Simulation summary

Task: estimate the r²SCAN result for a titanium(IV) oxide(012) slab in Pbcn, orthorhombic (remark: perhaps lowered by a distortion).
Answer: surface energy 1.27 J/m2
As measured, TiO2 (rutile, P42/mnm) has a mean surface energy of 2.2 J/m² (calorimetry).

Task: estimate the r²SCAN result for O16 Sc11 Ti1 in I4/mmm, tetragonal (remark: the magnetic order is undecided).
Answer: largest atomic moment 0.48 μB, magnetisation 0.01 T and size of the spin polarisation at Fermi level 43 %

Q: What does r²SCAN give for Ga2 O5 Zn2 in Imm2, orthorhombic?
A: The shear modulus is 29 GPa and the Young's modulus is 79 GPa.

Task: estimate the HSE result for As4 Ge5 Ni1 in I4̄, tetragonal.
Answer: calculated band gap 0.00 eV

Q: What does HSE give for rhombohedral lanthanum aluminum oxide in R3̄c, rhombohedral?
A: The magnetic moment is 0.00 μB/atom.

Task: estimate the GGA-PBEsol result for RhPtAl2 in Fm-3m.
Answer: formation energy -0.99 eV/atom

Task: estimate the r2SCAN+U result for Ce1 O8 Sr1 V2 in P2₁/c, monoclinic.
Answer: formation energy -2.98 eV/atom

Task: estimate the Boltzmann equation in r2SCAN result for B6 Cr1 Mo2 P12 in P6̄2m, hexagonal (temperature: 300).
Answer: mean lattice thermal conductivity at 300 K by the Boltzmann equation in r2SCAN 74.30 W/(m K), lattice thermal conductivity in r2SCAN at 300 K in the worst direction 53.23 W/(m K), ratio of the lattice thermal conductivity in r2SCAN at 300 K in the best direction to that in the worst 1.6 and mean width of the phonons, as a share of their frequency, in r2SCAN at 300 K 0.2 %

Task: estimate the AMSET without the carriers' screening of phonons (r2SCAN's bands fitted to HSE06's, with spin-orbit coupling) result for Al1 In1 Te4 Tl2 in P4/nbm, tetragonal (temperature: 600, bands: hse06, carriers: electrons, doping: 19).
Answer: mobility of electrons at 600 K by AMSET 13 cm²/(V s), mobility of electrons at 600 K by AMSET along the second-best axis 11 cm²/(V s), share of polar phonons in the pure crystal's scattering of electrons at 600 K 96 %, rate at which polar phonons scatter electrons in the pure crystal at 600 K 252.7 per ps, mobility with 10¹⁹ electrons per cm³ at 600 K by AMSET 13 cm²/(V s) and conductivity with 10¹⁹ electrons per cm³ at 600 K by AMSET 20 S/cm

Task: estimate the Boltzmann equation in PET-MAD, on a structure that the potential relaxed and DFT didn't result for Ca2 O8 Pb3 in C2/m, monoclinic (temperature: 300).
Answer: share of the lattice thermal conductivity that is tunnelling between modes at 300 K by the Boltzmann equation in a learned potential 4.33 %, share of the heat-carrying phonons' scattering that is by four-phonon collisions at 300 K by the Boltzmann equation in a learned potential 4.4 %, free path beyond which half of the heat is carried at 300 K by the Boltzmann equation in a learned potential 63.1 nm, lattice thermal conductivity along a at 300 K by the Boltzmann equation in a learned potential 4.78 W/(m K), lattice thermal conductivity along b at 300 K by the Boltzmann equation in a learned potential 6.91 W/(m K) and lattice thermal conductivity along c at 300 K by the Boltzmann equation in a learned potential 6.36 W/(m K)

Q: What does r²SCAN give for Ca1 Mo1 O6 Sr1 V1 in P2₁, monoclinic?
A: The shear modulus is 93 GPa and the Young's modulus is 237 GPa.

Q: What does r2SCAN+rVV10 give for the (103) surface of IrTe3 in Pnnm?
A: The surface energy is 0.67 J/m2.

Q: What does Boltzmann equation in r2SCAN+U, with Mg's mass set to 58.7 give for F6 Fe1 Mg2 in P4₂/mnm, tetragonal (temperature: 300, mass of: Mg, mass: 58.7) (remark: without scattering by spins)?
A: The mean lattice thermal conductivity at 300 K by the Boltzmann equation in r2SCAN+U, with one element's mass changed is 10.44 W/(m K), the lattice thermal conductivity in its best direction at 300 K by the Boltzmann equation in r2SCAN+U, with one element's mass changed is 12.12 W/(m K), the lattice thermal conductivity in its worst direction at 300 K by the Boltzmann equation in r2SCAN+U, with one element's mass changed is 9.61 W/(m K), the ratio of the best direction's lattice thermal conductivity to the worst's at 300 K by the Boltzmann equation in r2SCAN+U, with one element's mass changed is 1.26, the mean lattice thermal conductivity with one isotope of each element at 300 K by the Boltzmann equation in r2SCAN+U, with one element's mass changed is 10.61 W/(m K) and the lattice thermal conductivity along a at 300 K by the Boltzmann equation in r2SCAN+U, with one element's mass changed is 9.61 W/(m K).

Task: estimate the r2SCAN+rVV10 result for Li1 Rh1 Sn1 Zr1 in F4̄3m, cubic.
Answer: magnetic moment 0.00 μB/atom

Task: estimate the r2SCAN+D4 result for As1 Bi1 O2 S1 in P2₁/c, monoclinic.
Answer: static dielectric constant 22.4

Task: estimate the r2SCAN+U result for In2 Mo2 O7 in I4̄, tetragonal.
Answer: largest atomic moment 1.03 μB, magnetisation 0.00 T and lead of parallel spins over the best other order -12 meV per magnetic atom

Task: estimate the r²SCAN result for Cr1 Ni1 O2 in P2₁/m, monoclinic.
Answer: volume 10.8 Å³/atom

Q: What does GGA-PBEsol give for Zr3Zn in Pm-3m?
A: The shear modulus is 50 GPa and the Young's modulus is 129 GPa.

Task: estimate the r2SCAN+U result for UWO6 in R-3.
Answer: magnetic moment 0.00 μB/atom

Task: estimate the GGA-PBEsol result for Be3 Ni4 Si2 in R3̄m, rhombohedral.
Answer: density 5.84 g/cm³, energy above competing phases 29 meV/atom and states at Fermi level 0.43 per eV per atom

Task: estimate the r²SCAN result for Ni3ZnGa2 in P6/mmm (spin-orbit: if heavy).
Answer: resistivity at 300 K of a square wire 8 nm wide in r2SCAN, with any correction for spin-orbit coupling 9.1 μΩ cm

Q: What does GGA-PBEsol give for a NiAs-type scandium monotelluride(101̄2) slab?
A: The work function is 3.32 eV.

Q: What does DD-r2SCANH with spin-orbit coupling give for Cs1 O6 Te2 in R3̄m, rhombohedral?
A: The excess of the least direct gap over the band gap by DD-r2SCANH is 0.00 eV.

Task: estimate the r²SCAN result for the (100) surface of Li2EuHfF8 in I-4.
Answer: surface energy 0.52 J/m2

Task: estimate the r2SCAN+rVV10 result for an Al1 S1 Se2 Y1(101) slab in Pnma, orthorhombic.
Answer: surface energy 0.82 J/m2

Q: What does r2SCAN+U give for Co1 Cs4 O6 Ti1 in Amm2, orthorhombic?
A: The calculated band gap is 1.84 eV.

Q: What does a fit to the RPA's screening (on r2SCAN's bands) give for Bi2 O5 Ti1 in Cmc2₁, orthorhombic?
A: The inverse range of the screening is 1.31 Å⁻¹.

Q: What does r2SCAN+U give for Al2 Fe1 O12 V3 in C2/m, monoclinic?
A: The formation energy is -2.52 eV/atom.

Task: estimate the r2SCAN with the gap of HSE06, with independent particles result for Be2 N2 Zn1 in P3̄m1, trigonal.
Answer: highest principal long-wave refractive index 2.37 and energy of the single oscillator that stands for its dispersion 8.7 eV

Task: estimate the HSEsol result for Br3 Cl16 Li1 Rb4 Sn8 Te1 in P1, triclinic.
Answer: electronic permittivity 4.01, lowest optical vibration at Γ 14 cm⁻¹ and highest vibration at Γ, with the longitudinal shift 387 cm⁻¹

Q: What does r2SCAN+rVV10 give for KNb3O8 in Cmcm?
A: The volume is 14.9 Å³/atom.
In experiments on it, the volume is 14.91 Å³/atom (diffraction).

Q: What does HSE give for monoclinic fergusonite lutetium orthoniobate?
A: The calculated band gap is 5.23 eV.